{"formula": "Ge₂BiGaSe₅", "sg": "P3m1", "xc": "rev-vdW-DF2", "remark": "doubtful: the gap is so narrow that the bands may be crossed or inverted", "calculated energy gap [eV]": 0.14}
{"formula": "PdNi₂", "sg": "I4/mmm", "xc": "EAM (force field)", "second-order elastic constant C44 [GPa]": 82.38, "VRH Poisson's ratio": 0.340, "polycrystalline longitudinal sound velocity [km/s]": 4.721, "aggregate shear-wave velocity V_S [km/s]": 2.326, "Debye temperature (elastic) [K]": 336.1}
{"formula": "W₄Mo₃", "sg": "Fmm2", "case": "-1% axial strain in the [010] direction", "xc": "EAM (force field)", "energy relative to the unstrained structure [meV/atom]": 1.820, "tension-positive uniaxial stress [GPa]": -3.681}
{"formula": "AgCoTi₂F₁₁", "sg": "C2/m", "xc": "PBE+U", "maximum atom-resolved spin moment [μB]": 2.810}
{"formula": "strontium germanate", "sg": "R32", "xc": "HSE06@PBE", "calculated energy gap [eV]": 2.78, "expt.": "SrGeO3 (cubic perovskite, Pm-3m): band gap 2.7 eV"}
{"formula": "In3GaO6", "sg": "R32", "case": "R32 order with 38% unlike pairs", "xc": "PBE", "atomic volume [Å³ per atom]": 12.3}
{"formula": "Bi₃SbSeTe₅", "sg": "Pm", "case": "-1.6% axial strain in the [100] direction", "xc": "PBE+D3(BJ)", "remark": "doubtful: the gap is so narrow that the bands may be inverted", "orientationally averaged effective hole mass (harmonic average) [m0]": 0.089}
{"formula": "TaW₇", "sg": "C2/m", "case": "-2.25% biaxial strain parallel to (001)", "xc": "PET-MAD-S 1.6 (machine-learned potential)", "energy relative to the unstrained structure [meV/atom]": 20.62, "mean in-plane normal stress in the tension-positive convention [GPa]": -9.329}
{"formula": "K3NaCr2O8", "sg": "P-3m1", "case": "+3% uniaxial strain along [0001]", "xc": "r2SCAN", "effective mass of electrons [m0]": 5.27}
{"formula": "Cd₂ZnTe₃", "sg": "Cm", "case": "-0.5% axial strain in the [001] direction", "xc": "BLYP+D3", "effective mass of electrons [m0]": 0.06}
{"formula": "Ag2GaAlS4", "sg": "I-4", "case": "+0.8% biaxial strain in the (001) plane", "xc": "PBEsol", "energy relative to the unstrained structure [meV/atom]": 0.545, "mean in-plane normal stress in the tension-positive convention [GPa]": 0.521}
{"formula": "TiCoSi", "sg": "Pnma", "xc": "PBEsol", "maximum first-shell bond length around cobalt [Å]": 2.319}
{"formula": "baddeleyite-type titania", "sg": "P2₁/c", "xc": "MACE-MPA-0 (machine-learned potential)", "atomic volume [Å³ per atom]": 10.0, "expt.": "volume 8.68 Å³/atom (diffraction)"}
{"formula": "SbI₃Cl₈", "sg": "P-1", "case": "+0.5% axial strain in the [100] direction", "xc": "PBE+D3(BJ)", "remark": "doubtful", "effective mass of electrons [m0]": 2.77}
{"formula": "GaAlN₂", "sg": "P3m1", "xc": "HSE06@PBE", "calculated energy gap [eV]": 4.11}
{"formula": "HfZrCN", "sg": "P4/mmm", "xc": "PBEsol", "Debye temperature (elastic) [K]": 627.8}
{"formula": "AgMoO₃", "sg": "Pm-3m", "xc": "PBEsol", "minimum optical phonon frequency ω_min at the Γ point (imaginary modes negative) [1/cm]": 91.13}
{"formula": "PbGe", "sg": "F-43m", "case": "-0.8% axial strain in the [111] direction", "xc": "r2SCAN+rVV10", "atomic volume [Å³ per atom]": 31.6}
{"formula": "Ge6Sn2Se7Te", "sg": "Pm", "xc": "mBJ", "calculated energy gap [eV]": 0.53}
{"formula": "In₄Se₃S", "sg": "P3m1", "xc": "r2SCAN+D3(BJ)", "effective mass of electrons [m0]": 0.13}
{"formula": "Fe2Co5Pt3", "sg": "P3m1", "xc": "PET-OMat-S (machine-learned potential)", "atomic volume [Å³ per atom]": 12.8}
{"formula": "MnFeNi", "sg": "I4mm", "xc": "PBE", "remark": "not the ground state", "net magnetization [Bohr magnetons per atom]": 1.25}
{"formula": "oP10-iron tetraboride", "case": "at a pressure of 7.5 GPa", "xc": "r2SCAN", "atomic volume [Å³ per atom]": 6.9, "expt.": "FeB4 (Pnnm) at ambient pressure: volume 7.28 Å³/atom (diffraction)"}
{"formula": "NiFe", "sg": "R-3m", "case": "+1% biaxial strain parallel to (0001)", "xc": "r2SCAN", "calculated energy gap [eV]": 0.00}
{"formula": "LaAgO₂", "sg": "P6₃/mmc", "case": "at a pressure of 5 GPa", "xc": "r2SCAN", "calculated energy gap [eV]": 3.28}
{"formula": "Nb₃CN₂", "sg": "R32", "xc": "MACE-MPA-0 (machine-learned potential)", "arithmetic mean of the Voigt and Reuss shear moduli [GPa]": 123.1, "aggregate Young's modulus Y (VRH) [GPa]": 329.6, "second-order elastic constant C11 [GPa]": 539.1, "second-order elastic constant C12 [GPa]": 243.2, "second-order elastic constant C13 [GPa]": 203.4, "second-order elastic constant C33 [GPa]": 694.2}
{"formula": "RuN", "sg": "P-62m", "case": "on the lattice of TaN", "xc": "r2SCAN", "net magnetization [Bohr magnetons per atom]": 0.40}
{"formula": "layered perovskite distrontium ruthenate", "xc": "PET-OMat-S (machine-learned potential)", "atomic volume [Å³ per atom]": 14.0, "expt.": "volume 13.60 Å³/atom (diffraction)"}
{"formula": "Cs₃TaO₈", "sg": "I-42m", "xc": "PET-OMat-S (machine-learned potential)", "atomic volume [Å³ per atom]": 20.0}
{"formula": "HfGe₂Si₃N₈", "sg": "C2", "xc": "SevenNet-0 (machine-learned potential)", "E_f [eV per atom]": -0.73}
{"formula": "Sc₂InN₃", "sg": "C2/m", "case": "C2/m-ordered, unlike-pair fraction 39%", "xc": "WC", "remark": "doubtful: it includes the strain energy of another functional's geometry", "energy relative to the C2/m ordering with 44% unlike pairs [meV/atom]": -0.516}
{"formula": "Ga₂Al₂AsP₃", "sg": "Fmm2", "xc": "rSCAN", "orientationally averaged effective hole mass (harmonic average) [m0]": 0.266}